golden-rule ionisation rates on PBE orbitals with energies matched to HSE06 gives a 1-µm-thick Al3GaAs4 layer doped at 1 × 10¹⁵ cm⁻³ an electron threshold energy for impact ionization of 3.50 eV. DFT-HSE06 predicts that YRhO3 (R-3c, No. 167) has a theoretical energy band gap of 2.66 eV. r²SCAN+rVV10 predicts that CsRbPtGe (P2_1/m, No. 11) has a ΔH_f of -0.31 eV atom⁻¹. VASP (PBEsol with hybrid band edges) predicts that SnS with a SnSe content of 50% and sodium doping of 10^19 cm⁻³, for a growth temperature of 700 °C and an anion share of 1 (remark: in holes, at the solubility limit) has a log10 of the doping limit per cubic centimeter of 20.50. Our DFT code (PBEsol) gives Si: the Si(001) surface with 2 B, 1 Si and 3 H added, structure b9bfcc an energy relative to the initial configuration of -0.71 eV. the study of a defect (r²SCAN, against HSE06's band edges) gives interstitial H in DyCuS2 (Pnma) an energy of formation of the defect with the Fermi energy at the gap centre, in the growth limit that favours it of 1.63 eV. r²SCAN+D4 predicts that a (0 0 1)-oriented surface of YCl3 (C2/m, No. 12) has a surface energy γ of 0.06 J m⁻². DFT-HSE06 gives cubic perovskite SrSiO3 a theoretical energy band gap of 4.84 eV. r²SCAN+rVV10 gives CeMgNi4 (F-43m, No. 216) a theoretical energy band gap of 0.00 eV. DFT-PBE gives beta-NiS a volumetric mass density of 5.44 g/cc, an E_compound − E_competing phases of 13 meV per atom, a cohesive energy of 4.28 eV atom⁻¹ and a N(E_F) of 0.51 per eV per atom. When it is measured, the density is 5.374 g/cm³ (millerite, at STP) and the cohesive energy is 4.12 eV per atom (millerite). DFT-r2SCAN gives Zr2Cu (I4/mmm) a volume of 19.3 Å³/atom. In the lab, it shows a volume of 19.33 Å³/atom (diffraction). r²SCAN, with faces that PET-OMat relaxed and DFT didn't gives NaTaN2 (R-3m, No. 166) a nanoparticle formation energy at a size of 5 nm, from slabs relaxed only with a machine-learned interatomic potential of -1.035 eV atom⁻¹.